{"compound": "In2Ga2S2TeSe", "space_group": "P31m", "method": "rev-vdW-DF2", "remark": "doubtful: it includes the strain energy of another functional's geometry", "enthalpy of formation [eV atom⁻¹]": -0.51}
{"compound": "LuScTa₂O₈", "space_group": "Cm", "method": "GGA-PBEsol", "enthalpy of formation [eV atom⁻¹]": -3.16}
{"compound": "rock-salt SnTe", "space_group": "Fm-3m", "method": "MACE-MPA-0 (machine-learned potential)", "remark": "doubtful: it includes the strain energy of another functional's geometry", "enthalpy of formation [eV atom⁻¹]": -0.31, "expt.": "formation enthalpy -60.6 kJ/mol (give or take 0.043, at 298 K, by mass spectrometry of the vapour)"}
{"compound": "Sn₂GeSi₅", "space_group": "Cmm2", "method": "DFT-LDA", "remark": "doubtful: it includes the strain energy of another functional's geometry", "enthalpy of formation [eV atom⁻¹]": 0.10}
{"compound": "Ta₃NbS₁₀", "space_group": "Pm", "method": "GGA-PBE", "enthalpy of formation [eV atom⁻¹]": -0.63}
{"compound": "ZrTiNb₂N₄", "space_group": "R3m", "method": "PET-OMat-S (machine-learned potential)", "enthalpy of formation [eV atom⁻¹]": -1.35}
{"compound": "ThNi₂Ge₂", "space_group": "I4/mmm", "method": "SevenNet-l3i5 (machine-learned potential)", "enthalpy of formation [eV atom⁻¹]": -0.72}
{"compound": "Zn₄S₃Te", "space_group": "Cm", "method": "GGA-PBEsol", "enthalpy of formation [eV atom⁻¹]": -0.66}
{"compound": "CsScCl4", "space_group": "P42/nmc", "method": "GGA-PBE", "remark": "doubtful: it includes the strain energy of another functional's geometry", "enthalpy of formation [eV atom⁻¹]": -2.08}
{"compound": "AgAsSe₂", "space_group": "R3̄m", "method": "GGA-PBEsol", "enthalpy of formation [eV atom⁻¹]": -0.09, "expt.": "AgAsSe2 (phase not stated): formation enthalpy -54.4 kJ/mol (298 K, EMF)"}
{"compound": "BaCaTi₂O₆", "space_group": "Fm3̄m", "method": "GGA-PBEsol", "enthalpy of formation [eV atom⁻¹]": -3.20}
{"compound": "Li₆FeCl₈", "space_group": "Fm3̄m", "method": "DFT-LDA", "enthalpy of formation [eV atom⁻¹]": -1.77}
{"compound": "Sn₃CO₈", "space_group": "P3m1", "method": "r²SCAN", "remark": "doubtful: it includes the strain energy of another functional's geometry", "enthalpy of formation [eV atom⁻¹]": -1.07}
{"compound": "Na₂ZnSiO₄", "space_group": "C222₁", "method": "r²SCAN", "remark": "doubtful: it includes the strain energy of another functional's geometry", "enthalpy of formation [eV atom⁻¹]": -2.37}
{"compound": "Sr2PbNbO6", "space_group": "P4mm", "method": "GGA-PBEsol", "remark": "doubtful: it includes the strain energy of another functional's geometry", "enthalpy of formation [eV atom⁻¹]": -2.39}
{"compound": "TiSnO₄", "space_group": "P2₁", "method": "GGA-PBE", "enthalpy of formation [eV atom⁻¹]": -2.15}
{"compound": "NiAs-type TiTe", "space_group": "P63/mmc", "method": "SevenNet-0 (machine-learned potential)", "enthalpy of formation [eV atom⁻¹]": -0.67}
{"compound": "MnFe3", "space_group": "C2/m", "method": "DFT-LDA", "remark": "doubtful", "enthalpy of formation [eV atom⁻¹]": -0.09}
{"compound": "CdMg3Te4", "space_group": "P-4m2", "method": "r2SCAN+D3(BJ)-ATM", "enthalpy of formation [eV atom⁻¹]": -0.91}
{"compound": "Na₂MnN₂", "space_group": "P3̄m1", "method": "SevenNet-l3i5 (machine-learned potential)", "enthalpy of formation [eV atom⁻¹]": -0.07}
{"compound": "BaSb₂O₆", "space_group": "P3̄1m", "method": "GGA-PBEsol", "enthalpy of formation [eV atom⁻¹]": -2.02}
{"compound": "Co₃PtNi₃", "space_group": "R3m", "method": "GGA-PBEsol", "enthalpy of formation [eV atom⁻¹]": 0.05}
{"compound": "Ca₂SnZrO₆", "space_group": "Fm3̄m", "method": "r²SCAN", "enthalpy of formation [eV atom⁻¹]": -2.89}
{"compound": "Zn₂SeTe", "space_group": "P3m1", "method": "GGA-PBEsol", "enthalpy of formation [eV atom⁻¹]": -0.50}